Simulation summary

crystal & space group & system & functional & remark & result & experimental value \\
\hline
beta-silver aluminum oxide & - & [010] axis strained uniaxially by +1% & HSE & - & calculated E$_{gap}$ 2.4 eV & AgAlO2 (Pna21): optical gap 2.8 eV (give or take 0.1, at an unstated temperature, by diffuse reflectance, on a powder) \\
Pt$_3$IrGe$_4$ & C2/m & - & MACE-MPA-0 (machine-learned potential) & without LO-TO splitting & highest-frequency Γ mode without LO–TO splitting 235 cm⁻¹ & - \\
ZrCr3Al2C2 & P3m1 & - & GGA-PBEsol & without LO-TO splitting & highest-frequency Γ mode without LO–TO splitting 676 cm⁻¹ & - \\
LaAuGa$_2$Al$_4$ & P4/mmm & - & GGA-PBEsol & - & volume 19 Å³/atom & - \\
Al$_8$PAs$_3$Sb$_4$ & C2 & [010] axis strained uniaxially by +1.5% & optB88-vdW & - & directional harmonic mean hole mass ⟨1/m$_h$*⟩⁻¹ 0.227 mₑ & - \\
LiCo$_3$C & Pm$\bar{3}$m & - & GGA-PBEsol & - & bulk modulus B 203 GPa & - \\
RaCrS$_2$ & P4/nmm & FM state & HSE03 & - & maximum atom-resolved spin moment 3.530 Bohr magnetons & - \\
CaGd2Zn6 & P6/mmm & - & LDA+U+SOC & - & magnetization M 1.6 μB per atom & - \\
cubic CoO$_{6}$Sr$_{2}$W & No. 225 & +0.8% equibiaxial strain in (001) & PET-OMat-S (machine-learned potential) & - & energy relative to the unstrained structure 0.947 meV per atom; direction-averaged in-plane stress σ$_{ip}$ (positive for tension) 1.525 GPa & - \\
beta-lutetium pyrosilicate & - & under 3 GPa pressure & WC & - & directional harmonic mean hole mass ⟨1/m$_h$*⟩⁻¹ 2.551 mₑ & - \\
AgNCO & Cmcm & - & N12-SX & - & calculated minimum direct band gap 3.371 eV & - \\
Al2Ga2SSe5 & Cm & - & PBE0 & - & calculated minimum direct band gap 2.037 eV & - \\
MgLa$_2$SnO$_6$ & R$\bar{3}$ & - & HSE & - & calculated E$_{gap}$ 6.0 eV & - \\
C$_4$H$_{12}$Si & Pnma & - & HSE06+D3 & - & calculated minimum direct band gap 7.197 eV & - \\
TiMnPdCd & Pmmm & (010) in-plane biaxial strain of +1.5%, no out-of-plane cell relaxation & PET-OMat-S (machine-learned potential) & doubtful: it relaxed to a cell whose proportions differ from the given one's by over 8% & energy relative to the unstrained structure 4.909 meV per atom; direction-averaged in-plane stress σ$_{ip}$ (positive for tension) 3.245 GPa & - \\
monoclinic silver antimony sulfide & C2/c & (100)-plane biaxial strain: -1.2% & HSE06@PBE & - & calculated minimum direct band gap 2.312 eV & unstrained AgSbS2 (miargyrite, C2/c): band gap 1.7 eV \\
AgTlRuF6 & F-43m & - & GGA-PBEsol & - & volume 15 Å³/atom & - \\
β-Mn2V2O7 & C2/m & -2.4% biaxial strain in the (001) plane & r²SCAN & - & magnetization M 0.9 μB per atom & - \\
SmNiRuGe2 & I-4m2 & at 4.5 GPa & HSE & - & volume 17 Å³/atom & - \\
Pb4SSeTe2 & Imma, #74 & Imma order with 46% unlike pairs & r²SCAN & - & total energy with respect to the Cmmm-ordered phase -42.68 meV per atom & - \\
Sn$_5$STe$_4$ & Imm2 & under 8 GPa pressure & GGA-PBEsol & - & d$_{max}$ from S to its first coordination shell 2.967 angstrom; relative volume change -13.07 % & - \\
MnAl$_2$Ge & Cmcm & ↑↓↑↓ spin stacking of (100) planes & r²SCAN & - & density of states within about 0.4 eV of the Fermi energy 0.287 states/eV per atom; maximum atom-resolved spin moment 2.194 Bohr magnetons; E − E$_{FM}$ (FM-initialized reference) -112.3 meV per Mn atom & - \\
GdNdO$_2$ & R$\bar{3}$m & - & SevenNet-0 (machine-learned potential) & - & volume 16 Å³/atom & - \\
TiNbC & P3m1 & P3m1-ordered, unlike-pair fraction 50% & vdW-DF-cx & - & density of states within about 0.4 eV of the Fermi energy 0.805 states/eV per atom & - \\
PuSi (plutonium monosilicide) & F$\bar{4}$3m & - & HSE & not the ground state & volume 33 Å³/atom & PuSi (Pnma): volume 21.85 Å³/atom (diffraction) \\
SrCaZr$_3$O$_8$ & Cm & - & GGA-PBEsol & - & E$_f$ -3.4 eV per atom & - \\
MnFe$_6$ & C2/m & [010] axis strained uniaxially by +2% & r²SCAN & not the ground state; doubtful: it relaxed to a cell whose proportions differ from the given one's by over 8% & volume 13 Å³/atom & - \\
HfW4Si3C8 & P3m1 & +3% biaxial strain in the (0001) plane, other dimensions held & HSE & - & calculated E$_{gap}$ 0.0 eV & - \\
ScInS$_2$ & P6$_3$/mmc & - & GGA-PBEsol & - & volume 21 Å³/atom & - \\
Cr$_6$CoRh & P$\bar{4}$m2 & - & GGA-PBEsol & - & lattice parameter along the a axis 4.509 angstrom; cell length c 9.050 angstrom; volumetric mass density 8.550 g/cm^3; mean NN distance 2.288 angstrom & - \\
cubic inverse perovskite Sr$_3$SiO & - & - & r²SCAN & - & lattice parameter along the a axis 5.042 angstrom; volumetric mass density 3.976 g/cm^3; mean NN distance 2.730 angstrom & - \\
ZrRhGa & Pnma & - & r²SCAN & - & volumetric mass density 8.599 g/cm^3; mean NN distance 2.614 angstrom; lattice parameter along the a axis 6.605 angstrom; unit cell dimension b 4.238 angstrom; cell length c 7.281 angstrom; shortest Rh nearest-neighbor distance 2.489 angstrom & - \\